First-principles data

Compound; Symmetry; System; lab value; Functional; Remark; Result
Sn3SiC4; P-43m; neutral O interstitial, 32-atom cell; -; HSE06@PBE; -; "calculated widest gap near the Fermi level 1.928 eV; calculated gap between filled and empty levels 1.928 eV"
LaFe4P12; Im-3; neutral Fe vacancy, 34-atom cell; -; PBE; doubtful: the average over energy may be far from the value at the Fermi level itself, and can even change the other way; density of states within about 0.4 eV of the Fermi level 0.241 states/eV per atom
zinc diphosphide (ZnP2); -; film with its surfaces parallel to the (001) planes, ~14 Å thick; -; PBE0@PBE; -; ionization potential 5.87 eV
Sb3GaSe4Te2; Cm, #8; free-standing 2D crystal, 2 ML; -; LDA; doubtful; electron affinity 4.53 eV
ordered Ta0.5Nb0.5N; P-6m2, #187; point defect W_Ta, 1 in every 8 substituted; -; PBE; -; substitution energy 1.60 eV
hexagonal iron(II) selenide; -; point defect As_Se, 12.5% As substitution; -; PBE; -; "lattice constant a 3.811 Å; lattice constant c 5.001 Å; mean distance from the doped site to its 6 nearest neighbours 2.511 Å; change in volume per atom -1.281 %"
Mg3CdZn2O6; Cm, #8; neutral point defect Vac_Zn (site 1 of 2), 36-atom simulation cell; -; PBE; -; "net spin moment of the cell 1.999 μB; largest spin moment on one atom 0.321 μB"
VNiSi; F-43m; (110) surface, 5.7 Å film; -; PBEsol; -; largest spin moment on one atom 0.385 μB
RuCoNiAl(110) surface; F-43m, #216; 8.1 Å thick film; -; PBEsol; -; "density of states within about 0.2 eV of the Fermi level 1.303 states/eV per atom; spin polarisation near the Fermi level -10.13 %; largest spin moment on one atom 1.409 μB"
L12 MnZn3; Pm-3m; neutral O interstitial, 32-atom cell; -; PBE; not the ground state; largest shift of a host atom 0.240 Å
alpha-MgCl2; R-3m; -; volume 21.88 Å³/atom (diffraction); r2SCAN+D3(BJ); -; volume 21.8 Å³/atom
pyrite-type PtBi2; Pa-3; (001) surface, 6.7 Å film; bulk PtBi2 (Pa-3): band gap 0 eV (a metal, no gap); PBEsol; -; calculated band gap 0.00 eV